## trigonal ScAl2N3 in P3m1
PET-OMAD-S (machine-learned potential) results
volume: 11.7 Å³/atom

## beta-quartz SiO2, +1% biaxial strain in the (10-10) plane
non-SCC DFTB (tight binding) results
volume: 13.1 Å³/atom
experimental value: unstrained SiO2 (P6222): volume 13.23 Å³/atom (diffraction)